- Mg3ZnGe2Si2N8 (P1, #1): r²SCAN lattice parameter a 5.077 Å, b lattice parameter 5.369 Å, c-axis lattice parameter 6.489 Å, crystallographic density Dx 4.242 g cm⁻³, average nearest-neighbor distance ⟨dNN⟩ 1.847 Å
- Mn4N (tetramanganese nitride) (Pm-3m, #221): GGA-PBEsol (remark: doubtful) lattice parameter a 3.689 Å, crystallographic density Dx 7.732 g cm⁻³, average nearest-neighbor distance ⟨dNN⟩ 1.997 Å [measured: a = 3.86 Å (ε, face-centered cubic), density 6.789 g/cm³ (X-ray density)]
- Hf2Ti2Mn5Ni3 (P63/mmc): GGA-PBE lattice parameter a 4.844 Å, c-axis lattice parameter 15.75 Å
- β-Ge3N4 (P63/m), -0.75% uniaxial strain along [1-100]: GGA-PBEsol lattice parameter a 8.013 Å, c-axis lattice parameter 3.085 Å, crystallographic density Dx 5.274 g cm⁻³, average nearest-neighbor distance ⟨dNN⟩ 1.834 Å, distance from nitrogen to the closest atom in its first coordination shell 1.830 Å, longest N bond length in the first coordination shell 1.848 Å [measured: unstrained Ge3N4 (P63/m): a = 8.038, c = 3.074 Å (powder); unstrained Ge3N4 (rhombohedral, R-3): density 5.25 g/cm³ (pycnometry)]